Computed values

| Crystal | Symmetry | Case | Theory | Remark | Result | experiment |
|---|---|---|---|---|---|---|
| rock-salt hafnium carbide | - | - | optB88-vdW | - | density of states within about 0.2 eV of the Fermi level 0.139 states/eV per atom; shear modulus (Hill average) 187.3 GPa; Young's modulus (Hill average) 447.2 GPa; elastic constant C11 522.6 GPa; elastic constant C12 103.9 GPa; elastic constant C44 173.9 GPa | shear modulus 195 GPa (room-temperature experiment of Brown et al. 1966), Young's modulus 424 GPa (rock salt), C11 500 GPa (B1 NaCl, 298 K), C12 114 GPa (B1 NaCl, 298 K), C44 180 GPa |
| In2AlN2Sb | Imm2 | - | PBE | - | density of states within about 0.2 eV of the Fermi level 0.254 states/eV per atom | - |
| CoH2Sc | Pmmm | - | LDA | - | density of states within about 0.2 eV of the Fermi level 0.635 states/eV per atom; mean Fermi velocity 2.932 10⁵ m/s; largest spin moment on one atom 0.000 μB | - |
| EuCdZnP2 | P3m1 | +1.5% biaxial strain in the (11-20) plane | PW91 | doubtful | density of states within about 0.2 eV of the Fermi level 0.266 states/eV per atom; spin polarisation near the Fermi level 87.27 % | - |